DFT results

Q: What does PBE give for a sheet of BiSbS3 (remark: doubtful)?
A: The hole mass (harmonic mean over directions) is 0.694 m_e.

Task: estimate the PBE result for a sheet of Sb2TaNbS8 (-1% biaxial strain in its plane).
Answer: energy relative to the unstrained cell 2.305 meV/atom and mean in-plane stress, positive in tension -0.948 N/m

Q: What does r2SCAN+rVV10 give for trigonal TiPtSSe3 (P3m1) (remark: doubtful: it includes the strain energy of another functional's geometry)?
A: The energy of formation is -0.93 eV/atom.

Q: What does LDA give for rhombohedral MgIrAs2 (R3m)?
A: The volume is 22.7 Å³/atom.

Q: What does MACE-MPA-0+D3(BJ) (machine-learned potential) give for moschelite (dimercury diiodide) (uniaxial strain ε = +1.5% along [100])?
A: The energy relative to the unstrained cell is 0.146 meV/atom and the uniaxial stress, positive in tension is 0.088 GPa.

Task: estimate the PW91 result for trigonal ordered Si0.5Ge0.25Sn0.25 (P3m1) ((0001) plane strained biaxially by +2%).
Answer: volume 26.0 Å³/atom

Q: What does PBEsol give for tetragonal strontium iron arsenide (SrFe2As2) (I4/mmm)?
A: The density of states within about 0.2 eV of the Fermi level is 0.577 states/eV per atom.

Q: What does PBE give for L10 AuCu (P4/mmm)?
A: The volume is 15.0 Å³/atom.
Experiment gives it a volume of 14.39 Å³/atom (diffraction).